Calculated properties

| compound | space group | system | theory | result | experimental value |
|---|---|---|---|---|---|
| BaScInSi<sub>2</sub> | Cmmm, #65 | -2.4% biaxial strain in the (001) plane | r²SCAN | density of states within about 0.2 eV of the Fermi energy 0.508 states/eV per atom | - |
| NiSe | P4/nmm | - | LDA | density of states within about 0.2 eV of the Fermi energy 1.293 states/eV per atom; average band velocity magnitude at E<sub>F</sub> 2.890 10⁵ m/s | - |
| VZn<sub>3</sub> | Pm-3m, #221 | - | rSCAN | density of states within about 0.2 eV of the Fermi energy 0.487 states/eV per atom; average band velocity magnitude at E<sub>F</sub> 3.720 10⁵ m/s | - |
| SiC | P-6m2 | - | r²SCAN | density of states within about 0.2 eV of the Fermi energy 0.085 states/eV per atom | - |
| ScTe | Fm-3m, #225 | on the lattice of ScSe | LDA | density of states within about 0.2 eV of the Fermi energy 0.487 states/eV per atom; average band velocity magnitude at E<sub>F</sub> 7.603 10⁵ m/s | - |
| L12 Pt<sub>3</sub>Zn | - | - | r²SCAN | density of states within about 0.2 eV of the Fermi energy 0.835 states/eV per atom; average band velocity magnitude at E<sub>F</sub> 4.629 10⁵ m/s; polycrystalline shear modulus in the Voigt-Reuss-Hill approximation 75.17 GPa; polycrystalline Young's modulus (Hill) 203.8 GPa; single-crystal elastic constant C11 300.4 GPa; single-crystal elastic constant C12 202.6 GPa | - |
| ordered Sn<sub>0.25</sub>Ge<sub>0.625</sub>Si<sub>0.125</sub> | P3m1, #156 | - | rSCAN | density of states within about 0.2 eV of the Fermi energy 0.075 states/eV per atom | - |
| ordered Hf<sub>0.5</sub>Ti<sub>0.5</sub>N | P-6m2, #187 | -1% uniaxial strain along [1-100] | r2SCAN+rVV10 | density of states within about 0.2 eV of the Fermi energy 0.266 states/eV per atom | - |
| SnZn2O3 | I-4m2 | - | GGA-PBEsol | density of states within about 0.2 eV of the Fermi energy 0.050 states/eV per atom | - |
| MnFeNi<sub>6</sub> | P4/mmm, #123 | - | LDA | density of states within about 0.2 eV of the Fermi energy 0.863 states/eV per atom; spin polarization P close to the Fermi level -26.44 %; largest atomic spin magnetic moment 3.099 μB | - |
| Ba<sub>2</sub>RuNbO<sub>6</sub> | P4/mmm, #123 | at 1.5 GPa | GGA-PBEsol | density of states within about 0.2 eV of the Fermi energy 0.301 states/eV per atom; largest atomic spin magnetic moment 0.054 μB; spin polarization P close to the Fermi level 4.57 % | - |
| Cu | - | - | GGA-PBE | density of states within about 0.2 eV of the Fermi energy 0.306 states/eV per atom; average band velocity magnitude at E<sub>F</sub> 10.86 10⁵ m/s; polycrystalline shear modulus in the Voigt-Reuss-Hill approximation 49.43 GPa; polycrystalline Young's modulus (Hill) 132.4 GPa; single-crystal elastic constant C11 171.9 GPa; single-crystal elastic constant C12 120.8 GPa | shear modulus = 46 GPa (298 K, annealed), Young's modulus = 129.8 GPa (fcc), C11 = 168 GPa (single crystal, 300 K), C12 = 121.4 GPa (single crystal, 300 K) |